Calculated properties

According to r²SCAN, NpNa5O6 [C2/m] has an enthalpy of formation of -2.3 eV atom⁻¹.

According to r²SCAN+rVV10, Bi2Mg2Ba [P-3m1] has a calculated density of 5.94 g/cm^3, an energy above the lowest-energy combination of other phases of -98 meV atom⁻¹ and a cohesive energy of 2.97 eV atom⁻¹. Measurements on it find a density of 5.95 g/cm³ (Al2CaSi2 type, X-ray density).

At the r²SCAN+rVV10 level, KCuS [P63/mmc] shows a calculated density of 3.54 g/cm^3, an energy above the lowest-energy combination of other phases of 14 meV atom⁻¹ and a cohesive energy of 3.55 eV atom⁻¹.

At the r²SCAN level, Ir2BeSi [Fm-3m] shows an enthalpy of formation of -0.7 eV atom⁻¹.

According to HSE06, Sn2SbSF5 [Pm] has a calculated direct band gap of 2.82 eV.

According to r²SCAN+rVV10, LiZrPtTl [F-43m] has a calculated density of 11.88 g/cm^3 and a cohesive energy of 4.67 eV atom⁻¹.

According to r²SCAN+rVV10, RhSi3As3 [Cm] has a static k value of 19.

According to HSE06, arsenopyrite-type RuSbTe has a calculated direct band gap of 1.57 eV. Experiment gives it a band gap of 0.5 eV (thermal gap, from data above 500 K, resistivity vs temperature).

At the r²SCAN+rVV10 level, AlAuGeS4 [I-4] shows a calculated density of 4.75 g/cm^3, an energy above the lowest-energy combination of other phases of 73 meV atom⁻¹ and a cohesive energy of 4.00 eV atom⁻¹.

According to r²SCAN+rVV10 with independent particles and HSE06's gap, at long wavelengths, Sr2Sb2O2Se3 [C2/c] has a zero-frequency birefringence at the independent-particle level of 1.144 and an index of refraction n(λ → ∞) at the independent-particle level of 3.03.

At the HSE06 level, InC2N3 [Pm] shows a calculated VBM–CBM gap of 2.3 eV.

According to r²SCAN, nantokite (CuCl) has a conduction-band effective mass of 0.29 m₀. In the lab, CuCl (F-43m) shows an electron mass of 0.43 m_e (experimental value from a literature table).